| crystal | symmetry | case | experiment | method | result |
|---|---|---|---|---|---|
| r-boron nitride | R3m | at a pressure of 3 GPa | BN (hexagonal (h-BN), P63/mmc): smallest direct gap 6.4 eV (film, 300 K, photocurrent spectroscopy) | r2SCAN | calculated minimum direct band gap 5.374 eV |
| TaPd | P4/nmm | - | - | r2SCAN+rVV10 | density of states within about 0.2 eV of the Fermi energy 0.504 states/eV per atom; average v_F 5.077 10⁵ m/s |
| lead zirconate | Amm2 | - | - | PBEsol | electron band mass 0.34 m₀ |
| ordered ScHf₀.₅Zr₁.₅Zn₃ | I4mm | ε_biax = -2% in the (001) plane | - | r2SCAN | density of states within about 0.4 eV of the Fermi energy 0.679 states/eV per atom; E_strained − E_unstrained 3.074 meV/atom; avg. in-plane stress (+ = tension) -1.514 GPa |
| ordered CrTa₀.₅Nb₀.₅C₂ | Cmmm | - | - | PBEsol | density of states within about 0.4 eV of the Fermi energy 0.613 states/eV per atom; DOS spin polarization near E_F 40.05 %; largest local magnetic moment (spin contribution) 1.711 μ_B; ΔE relative to the P2/m configuration 57.99 meV/atom |
| LiSbS₂ | Pnma | - | - | HSE06+D3 | lowest photon energy hν with α ≥ 10 μm⁻¹ 2.775 eV; reflectivity R(λ = 589 nm) 24.79 %; index of refraction at 589 nm 2.983; extinction coefficient κ (λ = 589 nm) 0.000; index of refraction at 193 nm 1.584; extinction coefficient κ (λ = 193 nm) 1.861 |
| ordered HfGa₀.₇₅Al₀.₂₅ | Pmm2 | - | - | PBEsol | density of states within about 0.2 eV of the Fermi energy 0.553 states/eV per atom; Hill shear modulus 67.57 GPa; VRH Young's modulus 172.5 GPa; Hill-averaged Poisson ratio 0.276; isotropic aggregate V_P 4.506 km s⁻¹; isotropic aggregate V_S 2.505 km s⁻¹ |
| C₄H₄I₂ZnN₂ | Imma | at a pressure of 1.5 GPa | - | rVV10 | mean atomic volume 14.1 A^3/atom |
| RuCu₃Al₈ | C222 | +3.6% equibiaxial strain in (010), other strain components zero | - | r2SCAN | density of states within about 0.4 eV of the Fermi energy 0.401 states/eV per atom; avg. in-plane stress (+ = tension) 7.472 GPa |
| MgMnF₆ | P312 | - | - | PBEsol | mean atomic volume 11.1 A^3/atom |
| Nb2GaC MAX phase | P63/mmc | -1% uniaxial strain along [0001] | - | LDA | calculated energy gap 0.00 eV |
| NiAs-type scandium monotelluride | - | - | a = 4.12, c = 6.748 Å (NiAs type), density 5.65 g/cm³ (hexagonal, 298 K) | r2SCAN | a 4.142 Å; unit-cell edge length c 6.930 Å; mass per unit volume 5.565 g/cm^3; average nearest-neighbor distance 2.953 Å; shortest Sc–neighbor distance in the first coordination shell 2.953 Å; distance from Sc to its farthest first-shell neighbor 2.953 Å |
| Pb3CdSSe3 | P4mm | -0.5% biaxial strain in the (001) plane | - | PET-OMat-S (machine-learned potential) | E_strained − E_unstrained 0.525 meV/atom; avg. in-plane stress (+ = tension) -0.609 GPa |
| CdSn₄Se₅ | R3̄m | - | - | r2SCAN | mass per unit volume 6.165 g/cm^3; average nearest-neighbor distance 2.967 Å; a 4.224 Å; unit-cell edge length c 51.37 Å; average distance from the Cd site to its 6 nearest neighbors 2.888 Å |
| ordered Pb₂CdSe₁.₅Te₁.₅ | Cm | at a pressure of 3 GPa | - | HSE06 | mean atomic volume 28.1 A^3/atom |
| ordered Mg₀.₅Hg₀.₅Te | Pmn2₁ | +0.75% [010] uniaxial strain | - | r2SCAN | hole eff. mass (directional harmonic avg.) 0.441 m₀; E_strained − E_unstrained 0.225 meV/atom; uniaxial normal stress (compression negative) 0.280 GPa |